Calculated properties

r²SCAN run on SnSi4C5 [Cm], Ge substituting for Si (site 1 of 4), 1 in 12 finished: calculated widest gap near the Fermi level = 1.413 eV, calculated gap between filled and empty levels = 1.413 eV
MEAM (force field) run on NiAl5 [P-3m1] finished: shear modulus (Hill average) = 30.44 GPa, Young's modulus (Hill average) = 82.18 GPa, elastic constant C11 = 124.5 GPa, elastic constant C12 = 74.51 GPa, elastic constant C13 = 70.35 GPa, elastic constant C33 = 141.9 GPa
HSE run on AgCl [P42/mnm], (100) surface, 3.5 Å film finished: calculated smallest direct gap = 3.262 eV; vs experiment: bulk AgCl (Fm-3m): smallest direct gap 5.1 eV (roughly, at an unstated temperature, from the absorption edge)
GGA-PBEsol run on AuIn₃ [Pmmn, orthorhombic] (remark: doubtful) finished: density of states within about 0.2 eV of the Fermi level = 0.410 states/eV per atom
HSE run on Pt2CuZn [R-3m], (11-20) surface, 8.3 Å film finished: calculated band gap = 0.00 eV
MACE-MPA-0 (machine-learned potential) run on La4Lu2IrTe2 [Amm2] finished: formation energy = -0.80 eV per atom
HISS run on TiAu4 [C2/m] finished: density of states within about 0.4 eV of the Fermi level = 0.409 states/eV per atom
GGA-PBEsol run on Co₄Pt₃ [I4/mmm, tetragonal], (100) slab, 6.6 Å film finished: work function = 4.86 eV
GGA-PBEsol run on BaTiS3 [P4mm] finished: volume = 21.6 Å³ per atom; vs experiment: BaTiS3 (P63/mmc): volume 22.92 Å³/atom (diffraction)
GGA-PBEsol run on In₂GaBP₄ [Pmm2, orthorhombic] finished: volume = 20.0 Å³ per atom
HSEsol run on NiCu₂Sn₄ [C2/m, monoclinic] finished: calculated band gap = 0.00 eV
r²SCAN run on Sr3Pd6Bi2Sb [P-3m1], neutral Sb-on-Bi antisite, 36-atom cell finished: density of states within about 0.4 eV of the Fermi level = 0.323 states/eV per atom
optB88-vdW run on Pb₂TiSnO₆ [R3, rhombohedral] finished: calculated widest gap near the Fermi level = 2.416 eV, calculated gap between filled and empty levels = 2.416 eV
SevenNet-0 (machine-learned potential) run on VCo₂NiSi₅ [Imm2, orthorhombic] finished: formation energy = -0.46 eV per atom
PET-MAD-S 1.6 (machine-learned potential) run on Pt₆AgIn [P4/mmm, tetragonal], neutral platinum on the indium site, 32-atom cell, from the pure elements finished: formation energy = 1.74 eV
r²SCAN run on VCr₃ [Cmcm, orthorhombic], neutral carbon at an interstitial site, 32-atom cell finished: largest shift of a host atom = 0.328 Å
GGA-PBEsol run on La3Bi7 [Cmmm], (100) surface, 9.7 Å film finished: density of states within about 0.2 eV of the Fermi level = 0.536 states/eV per atom
GGA-PBEsol run on La4Hf2TiO12 [R-3] finished: hole mass (harmonic mean over directions) = 1.092 m_e, energy of mixing from La4Ti3O12 and La4Hf3O12 in the R-3 structure = 11.49 meV/atom
r2SCAN+SOC run on HfTaC₂ [P4/nmm, tetragonal], (110) slab, 11.3 Å film finished: work function = 3.45 eV
GGA-PBEsol run on Sr₂Ni₂Sn₂N [C2/m, monoclinic], (010) slab, 8.3 Å film finished: surface energy = 1.11 J/m²
GGA-PBEsol run on Co₆PdNi [P3m1, trigonal], copper on the cobalt site (site 5 of 6), 4.17% Cu finished: density of states within about 0.4 eV of the Fermi level = 1.014 states/eV per atom, spin polarisation near the Fermi level = -59.34 %, net spin moment of the cell = 41.95 μB, largest spin moment on one atom = 1.810 μB
LDA run on ordered Sn₀.₈Ge₀.₂Te [I4, tetragonal], (110) slab, 13.9 Å film (remark: doubtful: it includes the strain energy of another functional's geometry) finished: surface energy = 0.36 J/m²
PET-OMat-S (machine-learned potential) run on ZrFeSb [P63mc] finished: lowest optical phonon at the zone centre (negative if imaginary) = 111.5 cm⁻¹
r²SCAN run on Ga₃P₂As [R3, rhombohedral] finished: calculated widest gap near the Fermi level = 1.454 eV, calculated gap between filled and empty levels = 1.454 eV